Calculated properties

r2SCAN+D4 predicts that the platinum bismuth bromide Pt$_{2}$Bi$_{3}$Br$_{2}$ (#166) has a net magnetic moment μ of 0.00 μB per atom.

HSE06 gives NaSrLaW$_{3}$O$_{12}$ (#82) a net magnetic moment μ of 0.00 μB per atom.

r²SCAN gives CaTa$_{2}$Re$_{2}$Ru$_{45}$Os$_{6}$ (#187) a V/N of 13.9 Å^3/atom.

r²SCAN gives the (01$\bar{1}$5) surface plane of potassium lanthanum thorium telluride KLaTh$_{2}$Te$_{4}$ (#166) a surface energy γ of 0.50 J m-2.

r2SCAN+rVV10 predicts that the (101) surface plane of cesium tin bromide CsSn$_{2}$Br$_{5}$ (#140) has a surface energy γ of 0.21 J m-2.

HSE06 gives the lithium magnesium zirconium nitride Li$_{4}$MgZr$_{3}$N$_{6}$ (#8) a theoretical smallest direct band-gap energy E$_{g}$,dir of 3.38 eV and a theoretical band gap with SOC of 2.88 eV.

TASK predicts that ordered Hf$_{0.5}$Zr$_{0.5}$Ru$_{2}$Si (#123) has a theoretical energy difference ΔE$_{g}$ between the smallest direct and fundamental band gaps in TASK of 0.00 eV.

HSE06 gives Ra(NO$_{3}$)$_{2}$ (radium nitrate) (#205) a theoretical E$_{g}$ of 5.66 eV.

r2SCAN+rVV10 predicts that Ba$_{2}$Mg$_{2}$As$_{2}$S (#166) has a compression modulus of 49 GPa.

When Ta2S (Pbcm) is measured, the volume is 17.35 Å³/atom (diffraction). r2SCAN+rVV10 predicts that the tantalum sulfide Ta$_{2}$S (#129) has a V/N of 16.9 Å^3/atom.

HSE06 gives CsGdIn$_{7}$Ga$_{3}$Te$_{12}$ (#23) a theoretical E$_{g}$ of 0.62 eV.

r2SCAN+D4 gives the molybdenum sulfide Mo$_{4}$S$_{35}$ (#2) a V/N of 22.0 Å^3/atom.

r²SCAN predicts that KBiO$_{3}$ (potassium bismuthate) (#148) has a net magnetic moment μ of 0.00 μB per atom.

r2SCAN+U predicts that NaAg$_{3}$Ru$_{2}$(SO$_{4}$)$_{6}$ (#2) has a largest local moment of 1.14 Bohr magnetons, a net magnetization of 0.00 T and a min(E$_{non}$-FM) − E$_{FM}$ of -10 meV per magnetic atom.

r²SCAN gives Lu$_{12}$BeZr$_{10}$O$_{38}$(SO$_{4}$) (#8) a formation energy from the elements of -3.50 eV atom⁻¹.

r²SCAN gives intermetallic Ni$_{3}$Pd (#51) a V/N of 11.7 Å^3/atom.